DFT results

According to HSE, a Zr substitutional on Sc (Zr_Sc) in hexagonal Mg₂Sc₃Pd₃ (space group No. 193) (1 in 12) has a DOS near E_F (about ±0.4 eV) of 0.591 states/eV per atom.
At the r²SCAN level, an Al substitutional on Ge (Al_Ge) (4-fold site) in monoclinic MgGe₂O₅ (space group No. 15) (1 in 8) shows a lattice constant a of 7.144 Å, a unit-cell parameter b of 8.174 Å, a unit-cell parameter c of 7.018 Å, a ⟨d⟩ from the doped site to its 4 NNs of 1.762 Å and a relative variation of the volume per atom of -0.188 %.
According to r²SCAN, monoclinic InCuGa₂O₄ (space group No. 12) has a lattice constant a of 25.33 Å, a unit-cell parameter b of 2.957 Å and a unit-cell parameter c of 5.164 Å.
According to HSE, a neutral Ar interstitial defect (Arᵢ) in tetragonal copper iron selenide (space group No. 111) (32-atom cell) has a total magnetic moment per cell of 0.000 μ_B and a maximum local spin moment of 3.589 μ_B.
At the r²SCAN level, Zn substituting for Al in PtPdAl (space group Pnma) (1 in 8) shows a lattice constant a of 5.410 Å, a unit-cell parameter b of 4.080 Å, a unit-cell parameter c of 7.857 Å, a ⟨d⟩ from the doped site to its 10 NNs of 2.683 Å and a relative variation of the volume per atom of -0.018 %.
According to LDA, the (110) surface of NiCuZnAl (space group F-43m) (8.2 Å film) (remark: doubtful: it includes the strain energy of another functional's geometry) has a surface formation energy of 1.97 J/m2.
At the HSE level, tetragonal ordered CsCl₀.₇₅Br₀.₂₅ (space group No. 139) shows a calculated minimum direct energy gap of 5.721 eV.
At the vdW-DF-cx level, an Ir substitutional on Nb (Ir_Nb) in A15 Nb₃Au (1 in 24) shows a DOS near E_F (about ±0.4 eV) of 1.100 states/eV per atom.
At the HSE level, the (010) surface of SrLaCuTe3 (space group P21/m) (4.4 Å film) shows a CBM depth below vacuum of 2.85 eV.
According to GGA-PBEsol, a Bi substitutional on Ta (Bi_Ta) in tetragonal Ta₂Co (space group No. 140) (1 in 16) has a substitution energy of 1.71 eV.
At the LDA level, a neutral Cd vacancy defect (Vac_Cd) (site 2 of 2) in trigonal Cd₂HgS₃ (space group No. 156) (24-atom cell) (remark: doubtful: the moment doesn't fit the electron count, so bands are partly filled on this k-mesh) shows a total magnetic moment per cell of 0.989 μ_B and a maximum local spin moment of 0.127 μ_B.
At the optB88-vdW+U level, CaMn2NAs (space group Cmcm) shows a maximum local spin moment of 4.078 μ_B.
At the r²SCAN level, a neutral H interstitial in Zr2In (space group P63/mmc) (36-atom cell, Zr-rich) shows an E_f of -0.40 eV.
At the r²SCAN level, hexagonal perovskite cesium vanadium trichloride (11-20) (10.8 Å film) (remark: not the ground state) shows a CBM depth below vacuum of 2.59 eV.
At the r²SCAN level, orthorhombic LaNiGe₂ (001) (space group No. 62) (15.7 Å film) shows a DOS near E_F (about ±0.2 eV) of 0.508 states/eV per atom.
According to HISS, orthorhombic SrNiF₄ (010) (space group No. 36) (14.3 Å film) (remark: not the ground state) has a net magnetic moment μ of 0.33 Bohr magnetons per atom.
At the GGA-PBEsol level, orthorhombic ScNi₂Pt₃ (space group No. 65) (remark: doubtful: the cell and its end members may not have kept one structure) shows a mixing enthalpy with respect to P6/mmm ScNi₅ and P6/mmm ScPt₅ of -108.1 meV per atom.
At the HSE12 level, rhombohedral Ta₇V₆ (10-11) (space group No. 166) (12.9 Å film) shows a DOS near E_F (about ±0.2 eV) of 0.527 states/eV per atom.
At the r²SCAN level, a Cl substitutional on As (Cl_As) in chalcopyrite magnesium germanium arsenide (1 in 16) shows a lattice constant a of 5.960 Å, a unit-cell parameter c of 11.29 Å, a ⟨d⟩ from the doped site to its 4 NNs of 2.725 Å and a relative variation of the volume per atom of 1.767 %.
According to r²SCAN, tetragonal AuO (space group No. 88) has a calculated largest energy gap near the Fermi level of 0.517 eV and a calculated energy of the lowest unoccupied state relative to the highest occupied state of 0.517 eV.
In experiments on AuSn4 (Aea2), the volume is 24.84 Å³/atom (diffraction). According to LDA, tetragonal AuSn₄ (space group No. 88) has a volume of 24.9 Å3/atom.
According to rMS-RPBEl, CaMg2CdTeSe3 (space group Immm) has a calculated bandgap energy of 0.94 eV.
At the optB86b-vdW level, a W substitutional on vanadium (W_V) in tetragonal V₄Al₅ (space group No. 139) (1 in 12) shows a DOS near E_F (about ±0.4 eV) of 0.744 states/eV per atom.
At the GGA-PBEsol level, CaScTiPt2 (space group I-4m2) shows a single-crystal elastic constant C33 of 153.3 GPa, a single-crystal elastic constant C44 of 29.08 GPa, a Poisson's ratio (Voigt–Reuss–Hill average) of 0.373, a longitudinal sound velocity v_l (polycrystalline) of 4.205 km/s, a polycrystalline transverse sound velocity of 1.895 km/s and a Θ_D (elastic) of 231.5 K.
According to GGA-PBEsol, monoclinic CaH₂PbO₂Br₂ (space group No. 8) has a frequency of the lowest Γ-point optical mode (negative values denote imaginary frequencies) of 54.13 1/cm.
At the r2SCAN+SOC level, the (001) surface of Y4ScAs5 (space group I4/m) (8.5 Å film) shows an ionization potential of 3.94 eV.
According to LDA, an In substitutional on Fe (In_Fe) in rhombohedral bismuth ferrite (space group No. 161) (1 in 8) has a total magnetic moment per cell of 5 μ_B and a maximum local spin moment of 3.631 μ_B.
According to HSE, hexagonal ScOsGe (10-10) (space group No. 189) (6.0 Å film) has a DOS near E_F (about ±0.2 eV) of 0.567 states/eV per atom.
According to PET-MAD-S 1.6 (machine-learned potential), Au3AgSn3 (space group R-3) has a shear modulus (VRH average) of 7.98 GPa, a Young's modulus E in the Hill approximation of 23.00 GPa, a single-crystal elastic constant C11 of 88.96 GPa, a single-crystal elastic constant C12 of 72.13 GPa, a single-crystal elastic constant C13 of 41.75 GPa and a single-crystal elastic constant C33 of 98.19 GPa.
According to GGA-PBEsol, monoclinic Ag₄Cu₅ (space group No. 12) has an E_f of 0.06 eV/atom.
According to r2SCAN+SOC, Sc6As2PSb3 (space group C2/m) has an E_f of -1.37 eV/atom.
According to HSE12s, orthorhombic strontium metasilicate (010) (space group No. 33) (22.5 Å film) has a CBM depth below vacuum of 1.19 eV.